Calculations on substitutional Mg on the Hf site (Mg_Hf) in CdI2-type HfTe2 (with 11.1% magnesium) with r2SCAN+rVV10 yield an electronic DOS in a window of about ±0.4 eV centered on the Fermi energy of 0.278 states/eV per atom.
With HISS+SOC, we obtain for a sheet of PbAt2 (space group P63mc, no. 186) (4L) a theoretical E_g of 0.94 eV.
With HSE06, we obtain for a neutral Ru-on-V antisite (site 2 of 2) in V2Ru5Ir (space group Amm2) (32-atom cell, from the pure elements) (remark: doubtful: it includes the strain energy of another functional's geometry) a defect formation enthalpy ΔH_f of 0.42 eV.
With LDA, we obtain for a neutral Te vacancy (V_Te) (site 1 of 3) in Ge6SSe2Te3 (space group P1, no. 1) (simulation box of 24 atoms) a theoretical energy gap between occupied and unoccupied states of 0.047 eV.
With HSE06, we obtain for the (110) face of Fe3AlSi2 (space group P4/mmm, no. 123) (3.9 Å thick film) a theoretical E_g of 0.00 eV.
With PBEsol, we obtain for substitutional Sn on the Si site (Sn_Si) in Nb4SiC2P (space group P-6m2, no. 187) (1 in every 4 substituted) a ΔE_sub of 0.87 eV.
With r2SCAN, we obtain for substitutional Ti on the La site (Ti_La) in LaAlB2O6 (space group R-3, no. 148) (1 in every 4 substituted) a lattice parameter a of 4.740 angstrom, a c lattice constant of 15.61 angstrom, a mean distance between the dopant and its 6 nearest neighbours of 2.181 angstrom and a volume change per atom of -3.986 %.
With LDA, we obtain for a neutral P vacancy (V_P) (site 2 of 2) in Ga5N2P2Sb (space group Cm, no. 8) (30-atom host supercell, chemical potentials taken from the elemental phases) (remark: doubtful: it includes the strain energy of another functional's geometry) a defect formation enthalpy ΔH_f of 2.57 eV.
Calculations on TaNb3Ru12 (space group Im-3m, no. 229) with HSE06 yield a polycrystalline longitudinal sound velocity of 6.423 km/s, an isotropic aggregate V_S of 3.467 km/s and an elastic Debye temperature θ_D of 475.2 K.
With optB88-vdW, we obtain for IrNi2Pd3 (space group Amm2, no. 38) an electronic DOS in a window of about ±0.4 eV centered on the Fermi energy of 1.649 states/eV per atom, a degree of spin polarisation around E_F of -35.05 % and a largest local spin magnetic moment μ_spin of 0.878 μ_B.
Calculations on substitutional Si on the As site (Si_As) in Ba2As (space group Pnma, no. 62) (1 in every 8 substituted) with OFR2 yield an electronic DOS in a window of about ±0.4 eV centered on the Fermi energy of 0.754 states/eV per atom.
With r2SCAN+rVV10, we obtain for substitutional Sc on the Ti site (Sc_Ti) in TiWCo4 (space group P-6m2, no. 187) (1 in every 6 substituted) an electronic DOS in a window of about ±0.4 eV centered on the Fermi energy of 1.113 states/eV per atom, a degree of spin polarisation around E_F of -28.75 %, a total spin magnetic moment of the cell of 40.43 μ_B and a largest local spin magnetic moment μ_spin of 1.781 μ_B.
Calculations on CuGaSe2 (space group I-42m, no. 121) with PET-MAD-S 1.6 (machine-learned potential) yield an elastic modulus C44 of 1.20 GPa and a ν (Hill average) of 0.364.
With HSE06, we obtain for the (0001) face of face-centered cubic Au (9.8 Å thick film) a theoretical E_g of 0.00 eV. In experiments on bulk Au (Fm-3m), the band gap is 0 eV (a metal, no gap).
With r2SCAN+D3(BJ), we obtain for substitutional P on the As site (P_As) (site 1 of 3) in SbAs3Te6 (space group P21/m, no. 11) (1 in every 12 substituted) a ΔE_sub of 0.42 eV.
With r2SCAN+SOC, we obtain for the (110) face of ScAg8 (space group I4/mmm, no. 139) (18.3 Å thick film) an E_vac − E_F of 4.16 eV.
Calculations on substitutional Li on the Zn site (Li_Zn) in a sheet of ZnMoO4 (1 in every 6 substituted) with HISS yield a theoretical largest gap near E_F of 3.935 eV, a theoretical energy gap between occupied and unoccupied states of 0.855 eV and a largest local spin magnetic moment μ_spin of 0.648 μ_B.
With PBEsol, we obtain for Nb4Pd8TlInGa2 (space group Fmmm, no. 69) a theoretical E_g of 0.00 eV.
Calculations on Sn2TeS6 (space group P-31m, no. 162) with HSE06+D3(BJ) yield a theoretical largest gap near E_F of 1.396 eV and a theoretical energy gap between occupied and unoccupied states of 1.396 eV.
Calculations on W2N (space group P63/mmc, no. 194) with TM yield an electronic DOS in a window of about ±0.4 eV centered on the Fermi energy of 0.529 states/eV per atom.
Calculations on rocksalt InSe with HISS yield a theoretical E_g of 0.00 eV. Experiment gives InSe (phase not stated) a band gap of 1.3 eV (300 K).
Calculations on Sc3Pd2Al3Ga (space group P-6) with MS-PBEl (remark: doubtful: it includes the strain energy of another functional's geometry) yield an energy of mixing ΔE_mix (reference states: Sc3Pd2Ga4 and Sc3Pd2Al4, both in space group P-6) of -43.28 meV atom⁻¹.
Calculations on a neutral As vacancy (V_As) in SrRhAs (space group P63/mmc, no. 194) (simulation box of 24 atoms) with LDA yield an electronic DOS in a window of about ±0.4 eV centered on the Fermi energy of 0.713 states/eV per atom.
With HISS, we obtain for Y6GaAs2 (space group P-62m) a theoretical E_g of 0.00 eV.